When ordered GaAs0.4Sb0.6 in Imm2 is calculated with HSEsol, the computed band gap Eg is 0.53 eV.
We ran DFT-PBE on InS in Pnnm (remark: doubtful) and found that its lattice parameter a is 4.824 Å. Experiment gives it a = 4.451, b = 10.65, c = 3.946 Å (orthorhombic, single crystal, 275 K, single-crystal X-ray diffraction, on the paper's own axes).
When NbSeSBr2 in C2/m is calculated with revPBE, the computed band gap Eg is 1.02 eV.
When NaYBi in I4/mmm is calculated with DFT-PBEsol, the lattice parameter a is 4.777 Å, the unit cell dimension c is 16.65 Å, the calculated density is 5.610 g/cc, the mean nearest-neighbor separation is 3.205 Å and the minimum nearest-neighbour distance is 3.201 Å.
We ran DFT-r2SCAN on the (110) surface plane of TlBi in F-43m (film thickness 19.4 Å) (remark: doubtful: the cells may differ in a second way, such as a distortion that only some of them made, so their differences needn't come from the stated change) and found that its mean nearest-neighbor separation is 2.970 Å.
When the (10-10) surface of 4H-Ag in P63/mmc (10.2 Å film) is calculated with DFT-PBEsol, the workfunction is 4.45 eV. Experiment gives Ag (phase not stated) a work function of 4.26 eV (relatively uncertain, photoemission).
We ran DFT-PBEsol on CoPtSi4 in P4/mmm and found that its lattice parameter a is 3.826 Å, its unit cell dimension c is 5.806 Å, its calculated density is 7.158 g/cc, its mean nearest-neighbor separation is 2.349 Å and its minimum nearest-neighbour distance is 2.321 Å.
We ran DFT-r2SCAN on CoAl in C2/m and found that its DOS within ~0.4 eV of EF is 0.588 states/eV per atom, its spin polarization P close to the Fermi level is -30.56 % and its maximum site-projected spin moment is 0.919 μB.
We ran DFT (LDA) on rock-salt ZrC in Fm-3m and found that its DOS within ~0.4 eV of EF is 0.156 states/eV per atom.
We ran DFT-PBEsol on a neutral indium vacancy (site 2 of 3) in In3GaAs2Sb2 in Pm (32 atoms per supercell) and found that its average outward displacement of the defect's nearest neighbors is -0.535 Å and its maximum host-atom displacement Δr_max is 0.672 Å.
When the (010) surface plane of Ti2CrN3 in Immm (film thickness 8.4 Å) is calculated with PW91, the DOS within ~0.2 eV of EF is 0.324 states/eV per atom, the spin polarization P close to the Fermi level is -30.08 % and the maximum site-projected spin moment is 2.869 μB.
We ran PBEsol0 on a sheet of Bi2Te3 in R-3m (2L) and found that its computed lowest direct bandgap is 1.428 eV. Measurements on bulk Bi2Te3 (R-3m) find a smallest direct gap of 0.18 eV.
We ran BLYP on the (11-20) surface plane of GeS in R3m (film thickness 22.6 Å) (remark: doubtful: it includes the strain energy of another functional's geometry) and found that its surface energy is -0.14 J m⁻².
We ran MS2 on the (0001) surface plane of hcp Lu (film thickness 8.2 Å) and found that its workfunction is 3.45 eV. Experimentally, Lu (hcp, P63/mmc) has a work function of 3.3 eV.
We ran DFT-PBEsol on zinc-blende CdTe and found that its lattice parameter a is 6.470 Å, its calculated density is 5.887 g/cc, its mean nearest-neighbor separation is 2.801 Å and its average distance from Cd to its 4 nearest neighbors is 2.801 Å. In the lab, it shows a = 6.477 Å and a density of 5.85 g/cm³ (300 K).
When a sheet of GeTe in Ibam (1L) is calculated with DFT (LDA), the electron affinity is 4.84 eV. Measurements on GeTe (R3m) find an electron affinity of 4.2 eV (2e+20 carriers per cm³, from Al-Al2O3-GeTe junction, tunnelling).